{"compound": "Ga2Cu", "space_group": "Fm-3m, cubic", "method": "MACE-MPA-0 (machine-learned potential)", "volume per atom [Å3/atom]": 16.7, "lab value": "Ga2Cu (P4/mmm): volume = 15.59 Å³/atom (diffraction)"}